First-principles data

RuIr (P4/mmm, #123) / DFT (r2SCAN) / mean density of states in a window of roughly ±0.2 eV centred on E_F: 0.891 states/eV per atom / average electron speed at the Fermi level: 7.106 10⁵ m/s
iridium / DFT (PBE) / mean density of states in a window of roughly ±0.2 eV centred on E_F: 0.949 states/eV per atom / average electron speed at the Fermi level: 7.722 10⁵ m/s / G_Hill: 222.2 GPa / E_Hill: 550.2 GPa / second-order elastic constant C11: 585.6 GPa / second-order elastic constant C12: 232.7 GPa [expt.: shear modulus 217 GPa, Young's modulus 517 GPa (polycrystal, annealed), C11 580 GPa (single crystal, 300 K), C12 242 GPa (single crystal, 300 K)]
W4MoN5 (Cm) / DFT (r2SCAN) / mean density of states in a window of roughly ±0.2 eV centred on E_F: 0.508 states/eV per atom
LaGa₂ (P6/mmm, #191) / DFT (PBE) / mean density of states in a window of roughly ±0.2 eV centred on E_F: 0.528 states/eV per atom / average electron speed at the Fermi level: 4.793 10⁵ m/s